formula  symmetry  case  functional  remark  maximum zone-center phonon frequency (no LO-TO splitting) [1/cm]  experimental value
Hf-Nb-Mn compound HfNb$_{2}$Mn$_{3}$  No. 123  -  PBEsol  without LO-TO splitting  299  -
LaScO3  P63/mmc  -  r2SCAN+D3(BJ)  without LO-TO splitting  703  -
wurtz-stannite Ag$_{2}$CdSiS$_{4}$  -  applied [010]–[100] shear of +1.2%  r2SCAN  without LO-TO splitting  520  -
wurtzite ZnS  P63mc  +6.75% shear strain between [1-100] and [0001]  HSE06  without LO-TO splitting  334  unstrained ZnS (F-43m): highest zone-centre phonon 276.9 cm⁻¹ (inelastic neutron scattering at room temperature)
P$_{2}$Se  No. 11  -1.5% equibiaxial strain in (001)  r2SCAN+D3(BJ)  without LO-TO splitting  472  -
Pt  No. 194  -  HSE06  without LO-TO splitting  185  -
TiRu5Al4  P4/mmm  -  PET-MAD-S 1.6 (machine-learned potential)  without LO-TO splitting  361  -
CuBS2  I-42d  +2.25% biaxial strain in the (100) plane  PBEsol  without LO-TO splitting  639  -
CaAgZnSi$_{2}$ (calcium silver zinc silicide)  No. 119  -  MACE-MPA-0 (machine-learned potential)  without LO-TO splitting  430  -
Ta-Pd compound Ta$_{2}$Pd  No. 129  -  PET-OMAD-S (machine-learned potential)  without LO-TO splitting  185  -
Mg2Zn3S3Te2  R3m  +2% uniaxial strain along [1-100], other dimensions held  PET-OMat-S (machine-learned potential)  without LO-TO splitting  342  -
CsKPdGe2  P-6m2  +1% biaxial strain in the (10-10) plane  SOGGA  without LO-TO splitting  379  -